Computed values

[LDA] AuRbS2Se(100) slab [C2/c, no. 15], film thickness 12.1 Å: calculated smallest direct gap = 1.463 eV
[r2SCAN] Cu7Al [Fm-3m], neutral Al-on-Cu antisite (next to 2 Al and 10 Cu), 32-atom cell, Cu-rich: formation energy = 0.4 eV
[HSE06] scheelite-type potassium perruthenate (remark: doubtful: it includes the strain energy of another functional's geometry): formation energy = -1.0 eV per atom
[r2SCAN] K2PbSeTe [P-1], Sn substituting for Pb, 1 in 6: substitution energy = 0.1 eV
[r2SCAN] wurtzite ZnTe [P63mc]: volume = 29 Å³ per atom; vs observed: volume 27.59 Å³/atom (diffraction)
[HISS] alpha-Rb2Te [Pnma], (010) surface, 11.0 Å film: calculated smallest direct gap = 2.422 eV
[r2SCAN] ordered Cd0.25Hg0.25Zn0.5Te [Amm2, no. 38], neutral tellurium vacancy defect (VTe) (next to 1 Cd, 1 Hg and 2 Zn), 32 atoms/cell: mean outward shift of the defect site's first shell of neighbours = -0.181 Å, largest shift of a host atom = 1.840 Å
[MACE-MPA-0 (machine-learned potential)] BaCa2MgO8Si2 [P-3, no. 147]: volume = 13 Å³ per atom; vs observed: volume 12.38 Å³/atom (diffraction)